{"formula": "orthorhombic B2NP", "sg": "Pmn2_1", "xc": "GFN1-xTB (tight binding)", "remark": "doubtful", "electron effective mass [m_0]": 1.65}
{"formula": "orthorhombic intermetallic LaPdGaAl2", "sg": "Imm2", "xc": "MACE-MPA-0 (machine-learned potential)", "compression modulus [GPa]": 79}
{"formula": "monoclinic intermetallic TiTa2Nb2", "sg": "C2/m", "xc": "LDA", "V/N [Å3/atom]": 17}
{"formula": "Ca2NBr", "sg": "R-3m", "xc": "PBEsol", "Hill-averaged shear modulus GH [GPa]": 39.23, "Hill Young's modulus EH [GPa]": 96.85, "elastic stiffness c11 [GPa]": 126.8, "elastic stiffness c12 [GPa]": 37.12, "elastic stiffness c13 [GPa]": 28.55, "elastic stiffness c33 [GPa]": 108.0}
{"formula": "tetragonal intermetallic MoPtAl2", "sg": "P4/mmm", "case": "(001) plane strained biaxially by -2%", "xc": "WC", "near-Fermi-level density of states (DOS, window half-width ≈ 0.2 eV) [states/eV per atom]": 0.767, "⟨vF⟩ [10⁵ m/s]": 3.017}
{"formula": "monoclinic SiO2", "sg": "P2_1", "case": "pressurized to 16 GPa", "xc": "HSE06", "calculated minimum direct band gap [eV]": 7.987, "observed": "SiO2 (P42/mnm) at ambient pressure: optical gap = 8.75 eV (single crystal, 290 K, optical absorption threshold)"}
{"formula": "HfIr3", "sg": "Pm-3m", "case": "at 2 GPa", "xc": "PBEsol", "wavenumber of the lowest-lying optical phonon at the Brillouin zone centre (negative if imaginary) [cm^-1]": 136.3}
{"formula": "HfW4VN6", "sg": "P3m1", "xc": "LDA", "remark": "not the ground state; doubtful", "calculated VBM–CBM gap [eV]": 0.0}
{"formula": "monoclinic Ag2Na3F4Br", "sg": "Cm", "xc": "PBEsol", "maximum zone-centre vibrational frequency of the computational cell [cm^-1]": 326.9}
{"formula": "trigonal tantalum titanium carbide (TaTi3C2)", "sg": "P-3m1", "xc": "optB88-vdW", "near-Fermi-level density of states (DOS, window half-width ≈ 0.4 eV) [states/eV per atom]": 0.837}
{"formula": "trigonal intermetallic Ti3TaIn2", "sg": "P-3m1", "xc": "optPBE-vdW", "enthalpy of formation [eV atom⁻¹]": -0.1}
{"formula": "tetragonal Mg2Cs2AsSb", "sg": "P4mm", "xc": "PBEsol", "electron effective mass [m_0]": 0.33}
{"formula": "L12-ordered CoPt3", "xc": "OFR2", "net magnetic moment μ [μ_B/atom]": 0.7, "observed": "saturation moment per atom = 0.61 μB"}
{"formula": "cubic intermetallic ScAu5", "sg": "F-43m", "case": "at the lattice parameters of YAu5", "xc": "PBEsol", "remark": "without LO-TO splitting", "top zone-centre optical mode [cm^-1]": 237}
{"formula": "trigonal intermetallic Sc2HfRh2", "sg": "P-3m1", "xc": "MACE-MPA-0 (machine-learned potential)", "remark": "without LO-TO splitting", "top zone-centre optical mode [cm^-1]": 221}
{"formula": "orthorhombic intermetallic BaCaCuAg", "sg": "Amm2", "xc": "PBEsol", "νH": 0.301, "polycrystalline longitudinal elastic wave velocity vl [km/s]": 3.080, "polycrystalline transverse sound velocity [km/s]": 1.643, "Debye temperature ΘD from the average sound velocity [K]": 178.9}